Task: estimate the HSE06 result for WO3 (No. 113).
Answer: volume per atom 14 Å³ per atom
In the lab, WO3 (P21/c) shows a volume of 13.24 Å³/atom (diffraction).

Q: What does PET-OMAD-S (machine-learned potential) give for Pt3AuZn4 (No. 123)?
A: The volume per atom is 14 Å³ per atom.

Q: What does HSE06 give for Sc4IrPt2Zn (No. 166)?
A: The volume per atom is 18 Å³ per atom.

Task: estimate the r2SCAN result for Ti5Ir3Ga2 (No. 156).
Answer: volume per atom 16 Å³ per atom

Task: estimate the MS2 result for YScInN3 (Imm2) (-1.5% uniaxial strain along [001]).
Answer: volume per atom 13 Å³ per atom

Task: estimate the rev-vdW-DF2 result for AuAlO2 (No. 122).
Answer: volume per atom 13 Å³ per atom

Task: estimate the rev-vdW-DF2 result for VNbO5 (P4/nmm).
Answer: volume per atom 13 Å³ per atom

Task: estimate the r2SCAN result for Ag3Cl5 (No. 12).
Answer: volume per atom 24 Å³ per atom

Q: What does PET-OMAD-S (machine-learned potential) give for Ba2HgP2 (No. 36)?
A: The volume per atom is 30 Å³ per atom.

Task: estimate the r2SCAN result for V5W2Cr (No. 139) (under 3 GPa pressure).
Answer: volume per atom 13 Å³ per atom

Task: estimate the PET-OMat-S (machine-learned potential) result for Ga2AlAs3 (No. 21).
Answer: volume per atom 24 Å³ per atom

Q: What does r2SCAN give for Sr2RhPtSi2 (No. 115)?
A: The volume per atom is 25 Å³ per atom.